Simulation summary

With PET-MAD-S 1.6 (machine-learned potential), we obtain for the (100) surface of ZrTiN (space group Pmn21) (7.9 Å film) a surface formation energy of 2.45 J/m2.

Calculations on C2 Pb3 Si1 (space group No. 156) with rev-vdW-DF2 yield a density of electronic states g(E) within roughly 0.2 eV on either side of the Fermi level of 0.310 states/eV per atom.

Calculations on a Va_Cl^× center in a sheet of Cd1 Cl2 (supercell size: 36 atoms) with WC (remark: doubtful: a missing or small moment may come from starting with too little spin, or none) yield a calculated largest E_g near the Fermi energy of 2.726 eV and a calculated highest occupied to lowest unoccupied eigenvalue gap of 0.000 eV.

Calculations on the Ba2 O3 Zn1 (001) surface (space group No. 15) (slab thickness = 18.7 Å) with DFT (PBEsol) yield an E_vac − E_CBM of 1.70 eV.

Calculations on Al substituting for Si in GeSiC2 (space group R3m) (1 in 7) with PET-OMAD-S (machine-learned potential) yield an energy of substitution of 0.38 eV.

With DFT (PBE), we obtain for Pd2Si (space group P-62m) a density of electronic states g(E) within roughly 0.4 eV on either side of the Fermi level of 0.214 states/eV per atom.

In the lab, bulk Cu2O (cuprite, Pn-3m) shows a band gap of 2.17 eV. Calculations on the (111) surface of Cu2O (space group Pn-3m) (5.0 Å film) with HSE06 hybrid DFT yield a calculated minimum direct band gap of 2.010 eV.

With DFT (PBE), we obtain for the Mg2 N4 Si1 Sn1 (100) surface (space group No. 82) (slab thickness = 4.7 Å) an ionization potential (IP) of 4.38 eV.

Calculations on C3 Hf2 N1 Zr2 (space group No. 139) with DFT (PBEsol) yield a calculated electronic band gap of 0.00 eV.

With DFT-LDA, we obtain for the zinc-blende SiGe (110) surface (hydrogen-terminated film, 3.9 Å thick) an ionization potential (IP) of 5.10 eV.

Calculations on the (0001) surface of ilmenite-type MgGeO3 (space group R-3) (9.3 Å film) with DFT (PBE) yield an E_vac − E_CBM of 2.14 eV.

Calculations on the Si2 Ti1 Zr1 (100) surface (space group No. 31) (slab thickness = 3.7 Å) with DFT (PBEsol) (remark: doubtful: it includes the strain energy of another functional's geometry) yield a surface formation energy of 2.13 J/m2.